Calculations on monoclinic CuNbO$_{3}$ (C2/m) with r2SCAN+U yield a bulk modulus K of 54 GPa.

With r²SCAN, we obtain for elpasolite K$_{2}$LiInF$_{6}$ a bulk modulus K of 51 GPa.

With r²SCAN, we obtain for famatinite Cu$_{3}$SbS$_{4}$ (I-42m) a bulk modulus K of 77 GPa.

In experiments on BaTe2O6 (Cmcm), the bulk modulus is 88 GPa (synchrotron X-ray diffraction in a diamond-anvil cell). With r2SCAN+U, we obtain for BaTe2O6 (Cmcm) a bulk modulus K of 87 GPa.

With r2SCAN+rVV10, we obtain for tetragonal Sr$_{4}$As$_{2}$O (I4/mmm) a bulk modulus K of 53 GPa.

Calculations on KMo3Te3 (P63/m) with r²SCAN yield a bulk modulus K of 30 GPa.

With r²SCAN, we obtain for orthorhombic Mg$_{3}$Cu$_{3}$Ga$_{8}$ (Immm) a bulk modulus K of 78 GPa.

With r²SCAN, we obtain for triclinic CaH$_{4}$As$_{2}$O$_{8}$ (calcium dihydrogen arsenate) (P-1) a bulk modulus K of 45 GPa.

Calculations on BiTi8O7 (Cmmm) with r²SCAN yield a bulk modulus K of 167 GPa.

Calculations on hexagonal Nb$_{2}$V$_{3}$Si (P6$_{3}$/mmc) with r²SCAN yield a bulk modulus K of 198 GPa.

With r²SCAN, we obtain for half-Heusler TiRhSb a bulk modulus K of 155 GPa.

Calculations on cadmium gallate spinel with r²SCAN yield a bulk modulus K of 182 GPa.

Calculations on monoclinic CuCdAlTe$_{3}$ (Cm) with r2SCAN+rVV10 yield a bulk modulus K of 52 GPa.

Calculations on tetragonal Y$_{2}$MoO$_{6}$ (I-42m) with r²SCAN yield a bulk modulus K of 132 GPa.

With r2SCAN+rVV10, we obtain for orthorhombic MgCoNi (Amm2) a bulk modulus K of 131 GPa.

Calculations on beta-strontium cyanamide with r²SCAN yield a bulk modulus K of 62 GPa.

With r²SCAN, we obtain for tetragonal Ag$_{2}$InAlSe$_{4}$ (I-4) a bulk modulus K of 54 GPa.

Calculations on tetragonal NaAg$_{4}$F$_{5}$ (I4/m) with r2SCAN+rVV10 yield a bulk modulus K of 74 GPa.

Calculations on tetragonal Cu$_{2}$BeI$_{4}$ (I-42m) with r2SCAN+rVV10 yield a bulk modulus K of 30 GPa.

With r2SCAN+rVV10, we obtain for P4O7Se (P-1) a bulk modulus K of 12 GPa.

With r²SCAN, we obtain for cubic HfWTc$_{2}$ (Fm-3m) a bulk modulus K of 261 GPa.

Calculations on orthorhombic MnCoB$_{3}$ (Cmcm) with r²SCAN yield a bulk modulus K of 253 GPa.

With r²SCAN, we obtain for monoclinic Ce$_{3}$As$_{2}$N$_{2}$ (C2/m) a bulk modulus K of 92 GPa.

With r²SCAN, we obtain for tetragonal Mn$_{5}$Co$_{3}$ (P4/mmm) a bulk modulus K of 136 GPa.

With r²SCAN, we obtain for orthorhombic RhZn$_{5}$ (Immm) a bulk modulus K of 135 GPa.

With PBEsol, we obtain for orthorhombic V$_{3}$AsN (Cmcm) a bulk modulus K of 216 GPa.

Calculations on orthorhombic Ca$_{2}$PN$_{3}$ (Cmce) with r²SCAN yield a bulk modulus K of 130 GPa.

With r²SCAN, we obtain for orthorhombic FeNiSi (Pnma) a bulk modulus K of 183 GPa.

Calculations on monoclinic Cu$_{2}$HgSiTeS$_{3}$ (Cm) with r²SCAN yield a bulk modulus K of 69 GPa.

Calculations on hexagonal Ta$_{2}$MnFe$_{3}$ (P6$_{3}$/mmc) with r²SCAN yield a bulk modulus K of 182 GPa.

Calculations on Fe2Si3 (P-3m1) with r²SCAN yield a bulk modulus K of 226 GPa.

With r²SCAN, we obtain for Ti2AsH (Cmcm) a bulk modulus K of 142 GPa.